At the DFT (PBE) level, BaSc2NbO6 (R32) shows an atomic volume of 14 Å^3/atom. At the DFT (PBE) level, Pd2Ni2GeSi3 (Pm) (+1.5% biaxial strain in the (001) plane) shows a DOS within ~0.2 eV of EF of 0.310 states/eV per atom. At the r²SCAN+rVV10 level, C3Si5 (Cm) (remark: doubtful: it includes the strain energy of another functional's geometry) shows an E_f of 0.5 eV atom⁻¹. According to DFT (PBE), Ta3Mn3Sb2 (Pmm2) (-2.4% biaxial strain in the (010) plane) has a lattice constant a of 4.954 angstrom, a cell parameter along the b axis of 5.292 angstrom, a c-axis length of 4.923 angstrom, a theoretical density of 12.24 g/cm^3, an average nearest-neighbor distance ⟨dNN⟩ of 2.562 angstrom and a smallest first-neighbour distance of antimony of 2.711 angstrom. At the revPBE+D3(BJ)+U level, CdZnTe2 (R3m) (+2.4% shear strain between [1-100] and [0001]) shows a theoretical lowest direct bandgap of 1.026 eV. According to PW91, LaPdIn (P-62m) has a theoretical bandgap energy of 0.0 eV. At the LAK level, β1-NiZn (P4/mmm) shows an atomic volume of 12 Å^3/atom. As measured, it has a volume of 12.19 Å³/atom (diffraction). At the DFT (PBE) level, Y3TlZnP4 (P-43m) (+1.6% biaxial strain in the (001) plane) shows a minimum optical phonon frequency ω_min at the Γ point (imaginary modes negative) of 48.77 cm⁻¹ and a mean electronic dielectric constant ε∞ of 8.319. At the DFT (PBE) level, MgCd2SSe2 (Imm2) (-1.2% biaxial strain in the (001) plane) shows an atomic volume of 27 Å^3/atom. According to r²SCAN+D3(BJ)-ATM+SOC, iridium oxide (Pa-3) (+1% biaxial strain in the (111) plane) (remark: doubtful) has a DOS within ~0.4 eV of EF of 0.583 states/eV per atom. At the optB86b-vdW level, Al2Pt (I4/mcm) shows an atomic volume of 16 Å^3/atom. Experimentally, Al2Pt (Fm-3m) has a volume of 17.20 Å³/atom (diffraction). According to r2SCAN meta-GGA, K2TiMoO6 (P4/mmm) (at 5 GPa) has a volume change of -2.651 %. At the PBE+U level, K2V5O10 (P1) shows an E_f of -2.5 eV atom⁻¹. According to DFT (PBE), PbTiSb2 (R3m) has a minimum optical phonon frequency ω_min at the Γ point (imaginary modes negative) of 22.90 cm⁻¹. According to PET-OMat-S+D3(BJ) (machine-learned potential), Zr2S3Se (P3m1) has a bulk elastic modulus of 40 GPa. At the r2SCAN meta-GGA level, a sheet of H2FeO2 (-0.5% biaxial strain in its plane) shows a minimum optical phonon frequency ω_min at the Γ point (imaginary modes negative) of 236.8 cm⁻¹.